PET-MAD-S 1.6 (machine-learned potential) run on Hf5ZnSb3 (space group P6_3/mcm, hexagonal), neutral vacancy on the Zn sublattice (V(Zn)), vs. pure elements, 36 atoms/cell finished: E_form = 1.12 eV
hybrid DFT (HSE06) run on Ag2GeS3 (space group Imm2, orthorhombic) finished: average volume per atom = 22.5 Å³ per atom [experiment: Ag2GeS3 (Cmc21): volume = 22.06 Å³/atom (diffraction)]
OFR2 run on SrScAs (space group P4/nmm) finished: average DOS within approximately ±0.2 eV of the Fermi level = 0.817 states/eV per atom
DFT (r2SCAN) run on Cd3Zn4Te7 (space group R3m), neutral Cd vacancy (site 3 of 3), 42-atom cell finished: average displacement of first-nearest-neighbor atoms away from the defect site = -0.277 Å, max. displacement of host atoms = 0.312 Å
HSEsol run on ZnPS3, Cd substituting for Zn in a sheet, 1 in 6 finished: calculated largest Eg near the Fermi energy = 3.732 eV, calculated gap between the highest occupied and lowest unoccupied levels = 3.732 eV
MACE-MPA-0 (machine-learned potential) run on CuGaSn3O8 (space group Cm), neutral Cu-on-Sn antisite (site 1 of 2), 26-atom cell, from the pure elements finished: E_form = 2.54 eV
RS-DDH+SOC run on ordered Ga0.25Al0.75N (space group P2_1, monoclinic) finished: calculated largest Eg near the Fermi energy = 5.489 eV, calculated gap between the highest occupied and lowest unoccupied levels = 5.489 eV [experiment: Ga0.25Al0.75N (alloy, wurtzite, P63mc): band gap = 5.25 eV (film, 300 K, deep-UV photoluminescence)]
hybrid DFT (HSE06) run on Ca3SeC3 (space group P-6m2), (11-20) surface, 8.1 Å film finished: mean NN distance = 2.024 Å, slab thickness between the outermost nuclei = 6.925 Å, minimum interatomic distance = 1.316 Å
hybrid DFT (HSE06) run on Nb3WCo2 (space group P4/mmm, tetragonal) finished: calculated band-gap energy = 0.00 eV
r2SCAN+rVV10 run on NaN3 (space group R-3m), (10-10) surface, 10.5 Å film finished: E_vac − E_VBM = 3.96 eV
hybrid DFT (HSE06) run on Mg3PtPd2Zn3 (space group P-62m, hexagonal), neutral O interstitial (O(i)), vs. pure elements, 27 atoms/cell (remark: doubtful: it includes the strain energy of another functional's geometry) finished: E_form = -1.90 eV
DFT (r2SCAN) run on Zr4AuGe (space group P4/mcc, tetragonal), (101) facet, 4.2 Å thick film finished: surface energy per unit area = 1.68 J/m²
DFT (PBEsol) run on SrIr2Si2 (space group I4/mmm), (100) surface, 4.1 Å film finished: surface energy per unit area = 1.82 J/m²
DFT (r2SCAN) run on Sr3Pt4Al4 (space group I-42m, tetragonal), Ge on the Al site (Ge(Al)), 1/12 substitution finished: substitution energy = 0.27 eV
DFT (PBEsol) run on tetragonal caesium superoxide finished: average volume per atom = 22.2 Å³ per atom [experiment: volume = 24.55 Å³/atom (diffraction)]
DFT-LDA run on Rb2ZrCl4Br2 (space group C2/m, monoclinic) finished: conduction-band effective mass = 2.29 m₀
hybrid DFT (HSE06) run on strontium metaniobate (space group P2_1/c, monoclinic), Se on the O site (Se(O)) (site 5 of 6), 1/24 substitution finished: substitution energy = 4.79 eV
DFT (PBEsol) run on CaMgAu2 (space group R-3m, rhombohedral) finished: average DOS within approximately ±0.2 eV of the Fermi level = 0.458 states/eV per atom, Fermi velocity averaged over the Fermi surface = 7.553 10⁵ m/s, modulus of rigidity (Hill average) = 23.12 GPa, Hill-averaged Young's modulus = 59.36 GPa, single-crystal elastic constant C11 = 115.6 GPa, single-crystal elastic constant C12 = 55.10 GPa
DFT (PBEsol) run on Pd2F5 (space group P-1, triclinic), neutral vacancy on the Pd sublattice (V(Pd)) (site 2 of 2), 28-site supercell finished: average DOS within approximately ±0.4 eV of the Fermi level = 0.477 states/eV per atom
DFT (PBEsol) run on ordered Mg0.75Zn0.25Se (space group I-42m, tetragonal) finished: modulus of rigidity (Hill average) = 17.26 GPa, Hill-averaged Young's modulus = 46.60 GPa, single-crystal elastic constant C11 = 65.25 GPa, single-crystal elastic constant C12 = 44.91 GPa, single-crystal elastic constant C13 = 45.10 GPa, single-crystal elastic constant C33 = 64.85 GPa
r2SCAN+rVV10 run on Ta2WSe4Te2 (space group P3m1), I substituting for Se (site 2 of 4), 1 in 16 finished: substitution energy = -0.06 eV
DFT (PBEsol) run on TmZnSn2 (space group P4/nmm) finished: net spin moment = 0.30 μ_B/atom
MGGAC run on ReO3-type scandium(III) fluoride finished: calculated largest Eg near the Fermi energy = 7.424 eV, calculated gap between the highest occupied and lowest unoccupied levels = 7.424 eV
hybrid DFT (HSE06) run on Ir3Rh (space group Pm-3m, cubic), (111) facet, 17.6 Å thick film finished: E_vac − EF = 5.37 eV
DFT (PBEsol) run on Ag5Cu3 (space group P4/mmm), Pb substituting for Ag (site 2 of 3), 1 in 20 (remark: doubtful) finished: average DOS within approximately ±0.4 eV of the Fermi level = 0.305 states/eV per atom
DFT (r2SCAN) run on Ca2BiSb (space group R3m, rhombohedral), (11-20) facet, 7.3 Å thick film finished: surface energy per unit area = 0.73 J/m²
PET-OMAD-S (machine-learned potential) run on Ta8Mo (space group I4/mmm, tetragonal), neutral N interstitial (N(i)), vs. pure elements, 27 atoms/cell finished: E_form = -2.81 eV
DFT (r2SCAN) run on Ca2Pt3NiSi4 (space group P-4m2), neutral Si vacancy (site 3 of 3), 30-atom cell, from the pure elements finished: E_form = 2.28 eV
LAK run on LiGeBiTe3 (space group P3m1, trigonal), (11-20) facet, 4.3 Å thick film finished: CBM depth below vacuum = 3.37 eV
PBEsol+DMFT run on V7Rh (space group I4/mmm, tetragonal), (100) facet, 6.3 Å thick film finished: largest screened d-shell local moment in the paramagnetic phase = 0.558 μB, largest equal-time local magnetic moment of any d shell = 2.085 μB, QP mass enhancement = 1.450
hybrid DFT (HSE06) run on Pb7Se6Te (space group C2/m, monoclinic), (001) facet, 9.6 Å thick film finished: calculated band-gap energy = 1.45 eV
DFT (r2SCAN) run on Nb4RhPt3 (space group P4/mmm, tetragonal), (110) facet, 5.9 Å thick film finished: E_vac − EF = 4.51 eV